[OFR2] MgAgLa4HgSn [Pmmm]: E_f = -0.43 eV atom⁻¹
[PET-OMat-S (machine-learned potential)] orthorhombic Ni₃Pd₂Co₂ [Imm2, #44], (010) face, 8.8 Å film: surface energy = 2.14 J/m2
[r²SCAN] cubic MgO (magnesia) [Fm3̄m, #225], Pt(Mg), 1 in 27: computed largest energy gap near the Fermi level = 1.737 eV, computed highest occupied to lowest unoccupied eigenvalue gap = 1.737 eV [experiment: undoped MgO (Fm-3m): band gap = 7.8 eV]
[WC] Sc2Ag2HfZrS8 [C2/m] (remark: doubtful: it includes the strain energy of another functional's geometry): E_f = -1.44 eV atom⁻¹